Calculated properties

- VMn₅Ga₄ in P4/mmm: PET-OMat-S (machine-learned potential) (remark: without LO-TO splitting) ω_max(Γ) 271 cm⁻¹
- PbSn₄Se₅ in C2/m: DFT (PBEsol) polycrystalline shear modulus in the Voigt-Reuss-Hill approximation 31.70 GPa, Young's modulus (Voigt–Reuss–Hill average) 79.78 GPa, Hill-averaged Poisson ratio 0.258, aggregate compressional wave velocity VP 3.812 km/s, S-wave velocity of the polycrystalline material 2.176 km/s, Debye temperature from elastic wave velocities 240.8 K
- TaVO₅ in Pnma, Pd_{V} center, substituted fraction x = 1/4: DFT (PBEsol) energy of substitution 10.85 eV
- Ba₅AuAg₄ in P4/mmm: r2SCAN meta-GGA average volume per atom 33.5 Å³ per atom
- MnFe₂PdNi₂, (110) slab, approximately 7 Å thick, with Pt on the outermost Mn sites: mBEEF magnetic moment 1.68 μB per atom
- CsUTiTe₅ in Pmma, neutral V_{Cs} center, 32 atoms/cell: HSE06 hybrid DFT total magnetization of the cell 8 μB, maximum local spin moment 2.065 μB
- kyanite (Al₂SiO₅), Li_{Si} center (site 2 of 2), substituted fraction x = 1/8: DFT (PBEsol) (remark: doubtful: the cell isn't fully relaxed) calculated width of the largest electronic gap close to EF 4.956 eV, calculated HOMO-LUMO gap 0.100 eV [measured: undoped Al2SiO5 (kyanite, P-1): band gap = 9.4 eV (300 K, normal-incidence specular reflectance)]
- Ag2ZnSnSTe3 in Cm, Bi substituting for Te (site 2 of 2), 1 in 12: BEEF-vdW (remark: doubtful: it includes the strain energy of another functional's geometry) energy of substitution 0.77 eV
- AgGaTe2 in R3m, (11-20) surface, 4.4 Å film: r2SCAN meta-GGA calculated energy band gap 2.13 eV [measured: bulk AgGaTe2 (I-42d): band gap = 1.36 eV]
- CaZn₂ in P6₃/mmc, neutral V_{Zn} center (6-fold site), 36 atoms/cell: r2SCAN+D3(BJ) density of states within about 0.4 eV of the Fermi energy 0.442 states/eV per atom
- MgAlNO in Pca2₁, Ga_{Al} center, doped with 25% gallium: DFT (PBEsol) calculated width of the largest electronic gap close to EF 2.683 eV, calculated HOMO-LUMO gap 2.683 eV
- RuNi2Pt2Pd in I-4m2: DFT (PBEsol) ρ_calc 15.01 g/cc, avg. NN distance rNN 2.623 Å, cell length a 3.718 Å, c lattice constant 22.90 Å, average distance from Pt to its 12 nearest neighbors 2.650 Å, average distance from Ni to its 12 nearest neighbors 2.650 Å
- Hf3NbC4 in Cmmm: r2SCAN meta-GGA cell length a 6.504 Å, lattice parameter b 9.182 Å, c lattice constant 3.250 Å
- YTi₆Sn₄ (101̄1) surface in R3̄m, film thickness 14.5 Å: HSE03 calculated energy band gap 0.00 eV
- Cu3NiV4O14 in P1: MACE-MPA-0 (machine-learned potential) S-wave velocity of the polycrystalline material 2.636 km/s, Debye temperature from elastic wave velocities 362.9 K
- AuHf (001) surface in P4/nmm, film thickness 18.8 Å: DFT-LDA (remark: doubtful: it includes the strain energy of another functional's geometry) specific surface energy 2.88 J/m^2